DFT results

Q: What does GGA-PBEsol give for hexagonal close-packed Lu?
A: The volume is 27 Å³ per atom.
In experiments on it, the volume is 29.69 Å³/atom (diffraction).

Q: What does MACE-MPA-0 (machine-learned potential) give for NiAl (P-6m2)?
A: The volume is 12 Å³ per atom.
Experimentally, NiAl (Pm-3m) has a volume of 11.96 Å³/atom (diffraction).

Q: What does GGA-PBEsol give for HgCu7S6Te2 (P3m1)?
A: The volume is 19 Å³ per atom.

Q: What does MACE-MPA-0+D3(BJ) (machine-learned potential) give for InGa$_{2}$N$_{3}$ (P3m1)?
A: The volume is 13 Å³ per atom.